{"formula": "Sr2CrO3Br", "sg": "P4/nmm", "xc": "r²SCAN+U+rVV10", "remark": "without LO-TO splitting", "highest-frequency Γ mode without LO–TO splitting [1/cm]": 674}
{"formula": "orthorhombic SrCuO2", "xc": "PBEsol+U", "remark": "without LO-TO splitting", "highest-frequency Γ mode without LO–TO splitting [1/cm]": 565, "lab value": "highest zone-centre phonon = 580 cm⁻¹ (single crystal, polarized far-infrared reflectivity fit)"}
{"formula": "cubic PbTiO3", "sg": "Pm-3m", "xc": "r2SCAN", "remark": "has imaginary modes; without LO-TO splitting", "highest-frequency Γ mode without LO–TO splitting [1/cm]": 485, "lab value": "PbTiO3 (tetragonal perovskite, P4mm): highest zone-centre phonon = 626.8 cm⁻¹ (ceramic, 300 K, unpolarised Raman)"}
{"formula": "NH4TiOF3", "sg": "Pma2", "xc": "r²SCAN+rVV10", "remark": "has imaginary modes; without LO-TO splitting", "highest-frequency Γ mode without LO–TO splitting [1/cm]": 3439}
{"formula": "anglesite (PbSO4)", "xc": "r2SCAN", "remark": "has imaginary modes; without LO-TO splitting", "highest-frequency Γ mode without LO–TO splitting [1/cm]": 1211, "lab value": "highest zone-centre phonon = 1157 cm⁻¹ (Raman)"}
{"formula": "Ca(SCN)2·2H2O", "sg": "Pnma", "xc": "r²SCAN+rVV10", "remark": "without LO-TO splitting", "highest-frequency Γ mode without LO–TO splitting [1/cm]": 3521}
{"formula": "RbCrCl3", "sg": "C2/c", "xc": "r²SCAN+U+rVV10", "remark": "without LO-TO splitting", "highest-frequency Γ mode without LO–TO splitting [1/cm]": 328}
{"formula": "AuTe2S", "sg": "P-1", "xc": "r²SCAN+rVV10", "remark": "without LO-TO splitting", "highest-frequency Γ mode without LO–TO splitting [1/cm]": 237}